{"compound": "In₂SeS", "space_group": "R3m, no. 160", "method": "PBE+D3(BJ)", "lattice constant a [Å]": 3.960, "lattice constant c [Å]": 24.53, "density [g/cm³]": 5.094, "mean distance to the nearest neighbour [Å]": 2.598, "shortest distance from In to its first shell of neighbours [Å]": 2.555, "longest distance from In to its first shell of neighbours [Å]": 2.794}
{"compound": "rock-salt CsCl", "space_group": "Fm-3m", "expt.": "CsCl (Pm-3m): highest zone-centre phonon 101 cm⁻¹ (film, far-infrared transmission)", "method": "PBE", "remark": "without LO-TO splitting", "top optical phonon [cm-1]": 88}
{"compound": "Lu₂Si₂O₇", "space_group": "P2₁/m, no. 11", "method": "r²SCAN+D3(BJ)", "energy of formation [eV/atom]": -3.50}
{"compound": "Cu₃WTi₂", "space_group": "P3m1, no. 156", "system": "at 15 GPa", "method": "PBEsol", "lattice constant a [Å]": 2.615, "lattice constant c [Å]": 13.06, "density [g/cm³]": 10.10, "mean distance to the nearest neighbour [Å]": 2.570, "mean distance from the W site to its 12 nearest neighbours [Å]": 2.681}